First-principles data

compound & symmetry & case & functional & remark & result & experiment \\
\hline
In2GaAlO6 & No. 187 & neutral indium interstitial (In_i), 30-atom cell & GGA-PBE & - & largest displacement magnitude among host-lattice atoms 2.338 Å & - \\
FePtSi2 (001) & No. 4 & 14.0 Å film & GGA-PBEsol & doubtful & workfunction 5.0 eV & - \\
CoNiB2 (010) & No. 38 & 7.3 Å film & GGA-PBE & - & E_surf 2.7 J/m² & - \\
MgCdZn2O4 (010) & No. 38 & 8.0 Å film & HSEsol & - & computed E_gap 0.6 eV & - \\
ilmenite sodium metaniobate & - & - & GGA-PBE & - & E_f -2.6 eV atom⁻¹ & NaNbO3 (orthorhombic perovskite, Pbcm): formation enthalpy = -1299 kJ/mol, or -2.692 eV/atom (powder, 298 K, oxide melt solution calorimetry with thermochemical cycle) \\
MoAsF & R3m & - & PBE+D3(BJ) & - & elastic constant C33 50.90 GPa; elastic constant C44 10.29 GPa; Poisson's ratio νH in the Hill approximation 0.266 & - \\
AlB3N4 & - & 2D sheet & DFT-LDA & doubtful: the cell and its end members may not have kept one structure & ΔE_mix vs. isostructural 2D BN and 2D AlN 265.2 meV/atom & - \\
α-CsPbI3 & Pm-3m & - & DFT-LDA & - & direction-averaged hole mass mh (harmonic mean) 0.134 m₀ & - \\
Hf2SiGeO8 & No. 71 & - & GGA-PBEsol & - & crystallographic density Dx 7.719 g/cm^3; mean nearest-neighbour (NN) spacing 1.869 Å; a-axis lattice constant 5.996 Å; b lattice parameter 6.417 Å; cell parameter along the c axis 6.550 Å; average bond length from Si to its 6 closest atoms 1.835 Å & - \\
PdZnP4 & Pc & Cu substituting for Pd, 1 in 4 & PET-OMAD-S (machine-learned potential) & - & substitution energy 1.1 eV & - \\
TiAl (titanium monoaluminide) & No. 187 & neutral nitrogen in an interstitial position (N_i), 36-atom cell & r²SCAN & - & largest displacement magnitude among host-lattice atoms 0.069 Å & - \\
NbMoReS6 & - & neutral sulfur monovacancy (VS) (next to 2 Mo and 1 Nb) in a sheet, 27-atom cell & HSE & - & computed maximum bandgap in the neighbourhood of the Fermi energy 1.428 eV; computed ε(lowest unoccupied) − ε(highest occupied) 1.428 eV & - \\
PdPtSTe & R3m & P substituting for S, 1 in 7 & r2SCAN+D3(BJ) & - & N(E) within ~0.4 eV of EF 0.439 states/eV per atom & - \\
beta-gallium mononitride (110) & - & 4.8 Å film & HSE06@PBE & - & computed E_gap 2.3 eV & bulk GaN (zincblende, F-43m): band gap = 3.3 eV (0 K, direct) \\
Ge2SbAuTe5 & P3m1 & I substituting for Te (next to 6 Ge), 1 in 20 & optB88-vdW & doubtful: it includes the strain energy of another functional's geometry & substitution energy -0.7 eV & - \\
Sn2GeSi5 & Amm2 & neutral Sn-on-Ge antisite, 32-atom cell, from the pure elements & PET-OMat-S (machine-learned potential) & - & formation energy E_f 0.5 eV & - \\
TiVGe2Si2 & C2 & (100) surface, 6.3 Å film & r²SCAN & - & workfunction 4.3 eV & - \\
MoRu (11-20) & No. 187 & 4.1 Å film & r²SCAN & - & N(E) within ~0.2 eV of EF 1.140 states/eV per atom & - \\
Ta3Nb3Fe7 & R3m & - & optB86b-vdW & - & N(E) within ~0.4 eV of EF 1.172 states/eV per atom; DOS spin polarization near EF -7.15 %; largest local spin magnetic moment μ_spin 1.221 μ_B & - \\
IrCoAl2 & - & (110)-cut slab, about 8 Å thick, with Ge for the outermost Al & GGA-PBEsol & - & mean nearest-neighbour (NN) spacing 2.499 Å; vertical distance between the top and bottom atoms 6.537 Å; minimum distance d_min from a substitution site to any atom in the rest of the slab 2.525 Å & - \\
CsMgCl3 & - & (11-20) film, about 7 Å thick (on the ordered crystal's own axes) & GGA-PBE & - & a-axis lattice constant 6.261 Å; b lattice parameter 12.88 Å; mean nearest-neighbour (NN) spacing 2.693 Å; vertical distance between the top and bottom atoms 6.739 Å & - \\
cuprite (red copper oxide) & - & - & mBJ & - & computed maximum bandgap in the neighbourhood of the Fermi energy 0.802 eV; computed ε(lowest unoccupied) − ε(highest occupied) 0.802 eV & band gap = 2.1 eV (cuprite) \\
Si2CGe & P3m1 & neutral Si-on-C antisite, 36-atom cell & GGA-PBE & - & average outward movement of the atoms coordinating the defect site 0.303 Å; largest displacement magnitude among host-lattice atoms 0.349 Å & - \\
GaPN2O & Cm & (010) surface, 8.8 Å film & MACE-MPA-0 (machine-learned potential) & - & E_surf 1.6 J/m² & - \\
Ga2AsN & No. 115 & - & r2SCAN+D4 & - & Hill shear modulus 63.80 GPa; Young's modulus (Voigt–Reuss–Hill average) 161.6 GPa; mixing energy relative to GaAs and GaN in the F-43m structure 342.8 meV/atom; Poisson's ratio νH in the Hill approximation 0.266; longitudinal sound velocity vl (polycrystalline) 5.869 km/s; isotropic aggregate VS 3.312 km/s & - \\
Mg4SnGeO4Se4 & No. 8 & - & GGA-PBE & doubtful: it includes the strain energy of another functional's geometry & mixing energy relative to Mg2GeO2Se2 and Mg2SnO2Se2 in the Cm structure -17.52 meV/atom & - \\
TiWGe (10-10) & No. 189 & 18.2 Å film & GGA-PBEsol & - & N(E) within ~0.2 eV of EF 0.787 states/eV per atom & - \\
MgS2 & No. 166 & - & MACE-MPA-0+D3(BJ) (machine-learned potential) & - & atomic volume 20 Å3/atom & - \\
GeCrTe3 & R-3 & sheet, 2 layers & LDA+U & - & largest local spin magnetic moment μ_spin 3.408 μ_B & - \\
PtCuAl4 & No. 97 & - & GGA-PBEsol & - & atomic volume 15 Å3/atom & - \\
CsGaS2-mC16 (001) & No. 15 & 5.5 Å film & r²SCAN & - & E_surf 0.4 J/m² & - \\
CoCuInSb & No. 31 & - & DFT-LDA & - & N(E) within ~0.4 eV of EF 0.629 states/eV per atom & - \\